Computed values

Calculations on LiIrSi2O6 (space group No. 15) with r²SCAN yield a shear modulus of 71 GPa and a Young's modulus of 183 GPa.

Calculations on ScPtIn (space group P-62m) with r²SCAN yield a shear modulus of 36 GPa and a Young's modulus of 99 GPa.

With r²SCAN+rVV10, we obtain for Ca2SbI (space group No. 166) a shear modulus of 18 GPa and a Young's modulus of 44 GPa.

With r²SCAN, we obtain for BaSiP2 (space group No. 15) a shear modulus of 34 GPa and a Young's modulus of 84 GPa.

Calculations on Zr19Te36 (space group No. 164) with r²SCAN yield a shear modulus of 23 GPa and a Young's modulus of 57 GPa.

Calculations on Tl2BaSiS4 (space group P21/c) with r²SCAN+rVV10 yield a shear modulus of 11 GPa and a Young's modulus of 30 GPa.

Calculations on ScHfN2 (space group P4/mmm) with r²SCAN yield a shear modulus of 191 GPa and a Young's modulus of 457 GPa.

With r²SCAN+U, we obtain for GdYBi22Cu8O48 (space group No. 1) a shear modulus of 32 GPa and a Young's modulus of 81 GPa.

Calculations on ScWC2 (space group No. 62) with r²SCAN yield a shear modulus of 124 GPa and a Young's modulus of 316 GPa.

Calculations on Ga(OH)2Cl (space group No. 15) with r²SCAN yield a shear modulus of 5 GPa and a Young's modulus of 14 GPa.

With r²SCAN, we obtain for Sc2Si2O7 (space group No. 2) a shear modulus of 60 GPa and a Young's modulus of 150 GPa. In experiments on Sc2Si2O7 (beta (type C), C2/m), the Young's modulus is 229 GPa (ceramic, 300 K, nanoindentation).

Calculations on LiScTe2 (space group No. 227) with r²SCAN yield a shear modulus of 25 GPa and a Young's modulus of 62 GPa.

Calculations on Ti2NbAu2B4 (space group P-3m1) with PBEsol yield a shear modulus of 109 GPa and a Young's modulus of 278 GPa.

With r²SCAN, we obtain for Y2Zr7P10 (space group C2/m) a shear modulus of 72 GPa and a Young's modulus of 178 GPa.

With r²SCAN+rVV10, we obtain for BaLu2Te4 (space group No. 166) a shear modulus of 16 GPa and a Young's modulus of 40 GPa.

Calculations on CoIr (space group No. 51) with r²SCAN yield a shear modulus of 124 GPa and a Young's modulus of 324 GPa.

With r²SCAN, we obtain for MoMn7As4 (space group No. 99) a shear modulus of 48 GPa and a Young's modulus of 121 GPa.

Calculations on Mg12Ni23VO36 (space group No. 38) with r²SCAN+U yield a shear modulus of 117 GPa and a Young's modulus of 292 GPa.

Calculations on Nb6Si2O11 (space group C2/m) with r²SCAN yield a shear modulus of 86 GPa and a Young's modulus of 219 GPa.

With r²SCAN+rVV10, we obtain for ordered Ga0.25Al0.75Sb0.5As0.5 (space group No. 5) a shear modulus of 38 GPa and a Young's modulus of 97 GPa.

Calculations on Ca5Al2 (space group No. 72) with r²SCAN yield a shear modulus of 19 GPa and a Young's modulus of 47 GPa.

With PBEsol, we obtain for InTi4NbO4Te2 (space group P4/mmm) a shear modulus of 31 GPa and a Young's modulus of 83 GPa.

Calculations on Cs2Na2PbSi11As10P2 (space group No. 6) with r²SCAN yield a shear modulus of 18 GPa and a Young's modulus of 44 GPa.

Calculations on LuAgCu3In3Si4S16 (space group P-4) with r²SCAN yield a shear modulus of 18 GPa and a Young's modulus of 47 GPa.